DFT results

SevenNet-l3i5 (machine-learned potential) predicts that BeHgZn₂Te₄ in P-4m2 has an energy of formation of -0.35 eV/atom. DFT (PBEsol) gives Ca2V2O7 in C2/m a static permittivity of 9.6. PET-OMat-S (machine-learned potential) predicts that Y2PtCu in Amm2 has a volume of 22.0 Å³/atom. DFT (r2SCAN) gives KTlS₅ in Cm (with the lattice vectors of RbTlS₅) a static permittivity of 8.9. HSE06+BSE gives BFCl₂ in Cmcm (at 6 GPa) a binding energy of the lowest direct exciton of 2.264 eV, an energy of the lowest bright exciton of 5.160 eV and a refractive index at 589 nm with excitons of 1.814. DFT (PBEsol) predicts that VPt₃Zn₂ in P4/mmm has an energy of formation of -0.58 eV/atom. DFT (PBEsol) gives MgZn₂S₃ in R3m a density of 3.435 g/cm³, a mean distance to the nearest neighbour of 2.337 Å, a lattice constant a of 3.845 Å, a lattice constant c of 28.46 Å and a mean distance from the Mg site to its 4 nearest neighbours of 2.408 Å. DFT (r2SCAN) gives B2 ruthenium aluminide in Pm-3m ((110) biaxial strain, ε = +1.5%) (remark: without LO-TO splitting) a top optical phonon of 327 cm-1. rSCAN gives Ba₂TaSnO₆ in P4/mmm (at 4 GPa) a density of states within about 0.2 eV of the Fermi level of 0.154 states/eV per atom. DFT (r2SCAN) gives ScLiSe₂ in R3m an energy of formation of -1.79 eV/atom. DFT (r2SCAN) gives Nb4N5 in I4/m (-1.6% biaxial strain in the (001) plane) a lattice constant a of 6.773 Å, a lattice constant c of 4.308 Å, a density of 7.423 g/cm³, a mean distance to the nearest neighbour of 2.096 Å, a shortest distance from Nb to its first shell of neighbours of 2.060 Å and a longest distance from Nb to its first shell of neighbours of 2.197 Å. Experimentally, unstrained Nb4N5 (I4/m) has a = 6.853, c = 4.27 Å (powder). PET-OMAD-S (machine-learned potential) gives ZrVInC in P-3m1 an energy of formation of -0.55 eV/atom.